First-principles data

ordered BeSnP1.5Sb0.5 (C2), keeping the Be2Sn2P3As lattice; HSE06; computed minimum direct band gap: 0.981 eV
AlB5N6 (P3m1), -3.6% biaxial strain in (10-10), no Poisson relaxation; GFN1-xTB (tight binding); computed minimum direct band gap: 1.443 eV
S2Se4TaZr2 (P3m1); r2SCAN+D3(BJ); density: 5.739 g/cm³; nearest-neighbor distance averaged over all atoms: 2.625 angstrom; a: 3.553 angstrom; cell parameter along the c axis: 19.68 angstrom; mean distance between the zirconium site and the 6 closest atoms: 2.671 angstrom
Al2O6PbSn (P4/mmm), keeping the BaAl2SnO6 lattice; r²SCAN; electronic DOS in a window of about ±0.2 eV centered on the Fermi energy: 0.207 states/eV per atom
Ge4Si7Sn (Cm); PET-OMat-S (machine-learned potential) (remark: without LO-TO splitting); highest phonon wavenumber at q = 0 (without LO–TO splitting): 454 cm-1
AuF6V (R-3), +1% axial strain in the [0001] direction; HSE06; computed band-gap energy: 1.9 eV
strontium metatantalate (C2/m), biaxially strained by +1.5% in the (100) plane; BEEF-vdW; computed minimum direct band gap: 4.127 eV [measured: unstrained SrTa2O6 (orthorhombic, Pnma): band gap = 4.4 eV]
BaO6SbV (P312); DD-RSH-CAM; strong-absorption onset (α = 10 μm⁻¹): 5.112 eV; R(589 nm): 10.75 %; 589 nm refractive index: 1.976; optical constant k at λ = 589 nm: 0.000; 193 nm refractive index: 1.672; optical constant k at λ = 193 nm: 1.008
MgSc2SiSe6 (R-3); PBEsol; formation energy: -1.1 eV per atom
FePdAl2 (P4/mmm), on the lattice of FeNiAl2; PBEsol; nearest-neighbor distance averaged over all atoms: 2.430 angstrom; mean distance between the palladium site and the 14 closest atoms: 2.676 angstrom
tetragonal bismuth oxybromide; TASK; computed band-gap energy: 3.5 eV [measured: band gap = 2.65 eV (powder, diffuse-reflectance absorption edge)]
Mn5Pd (Amm2), on the lattice of Mn5Co; WC; computed band-gap energy: 0.0 eV